First-principles data

crystal & space group & theory & coefficient of thermal expansion (CTE) in the a direction at room temperature [ppm/°C] & coefficient of linear thermal expansion (CLTE) parallel to b at room temperature [ppm/°C] & coefficient of thermal expansion (CTE) in the c direction at room temperature [ppm/°C] & experimental value \\
\hline
chalcopyrite AgGaS$_{2}$ & - & r²SCAN & 13.1 & 13.1 & -4.5 & linear thermal expansion coefficient 17.3 10⁻⁶/K (in the basal plane, 298 to 773 K), linear thermal expansion coefficient -18.7 10⁻⁶/K (single crystal, along c) \\
double perovskite Ca2CoWO6 & - & r2SCAN+U & 13.5 & 3.0 & 15.8 & - \\
Zr$_{5}$Al$_{3}$C & P6$_{3}$/mcm, No. 193 & r²SCAN & 4.0 & 4.0 & 12.3 & - \\
15R-ZnS & R3m, No. 160 & r²SCAN & 7.4 & 7.4 & 6.7 & ZnS (hexagonal, P63mc): linear thermal expansion coefficient 6.5 10⁻⁶/K (in the basal plane); ZnS (α (hexagonal), P63mc): linear thermal expansion coefficient 4.59 10⁻⁶/K (single crystal, along c) \\
NiAs-type AlAs & P6$_{3}$/mmc, No. 194 & r²SCAN & 9.8 & 9.8 & 25.0 & AlAs (sphalerite, F-43m): linear thermal expansion coefficient 5.2 10⁻⁶/K (300 to 1100 K, mean, from lattice parameter data) \\
tetragonal GeO$_{2}$ & - & r²SCAN & 6.9 & 6.9 & 2.5 & linear thermal expansion coefficient 7.01 10⁻⁶/K (tetragonal, in the basal plane, 300 K), linear thermal expansion coefficient 1.7 10⁻⁶/K (rutile, along c, 298 K) \\
palladosilicide (Pd$_{2}$Si) & - & r²SCAN & 18.3 & 18.3 & 3.5 & linear thermal expansion coefficient 19.4 10⁻⁶/K (in the basal plane, 295 to 1073 K, in situ powder XRD), linear thermal expansion coefficient 1.6 10⁻⁶/K (along c, 295 to 1073 K, in situ powder XRD) \\
In$_{6}$WO$_{12}$ & R-3, No. 148 & r²SCAN & 5.7 & 5.7 & 9.4 & - \\
In2S3 & I41/amd & r²SCAN & 10.4 & 10.4 & 7.3 & linear thermal expansion coefficient 11.7 10⁻⁶/K (tetragonal beta, ordered-vacancy defect spinel, in the basal plane, 309 to 704 K, temperature-dependent synchrotron powder XRD), linear thermal expansion coefficient 6.7 10⁻⁶/K (tetragonal beta, ordered-vacancy defect spinel, along c, 309 to 704 K, temperature-dependent synchrotron powder XRD) \\
Mn5SiB2 & I4/mcm & r²SCAN & 9.7 & 9.7 & 13.1 & - \\
1T-Ta2CS2 & P-3m1 & r2SCAN+rVV10 & 7.0 & 7.0 & 7.7 & - \\
ordered In$_{1.75}$Ga$_{0.25}$O$_{3}$ & C2/c, No. 15 & r²SCAN & 6.6 & 6.8 & 7.2 & - \\
θ-Al2O3 & C2/m & r²SCAN & 3.3 & 5.6 & 4.7 & Al2O3 (sapphire, R-3c): linear thermal expansion coefficient 7 10⁻⁶/K (single crystal, in the basal plane); Al2O3 (α, R-3c): linear thermal expansion coefficient 8 10⁻⁶/K (single crystal, along c, 298 to 573 K) \\
Ba4Al5 & P63/mmc & r²SCAN & 19.1 & 19.1 & 12.9 & - \\
CuCd$_{2}$GaTe$_{4}$ & I-42m, No. 121 & r2SCAN+rVV10 & 9.1 & 9.1 & 4.7 & - \\
Ca$_{4}$IrO$_{6}$ & R-3c, No. 167 & r²SCAN & 11.7 & 11.7 & 14.8 & - \\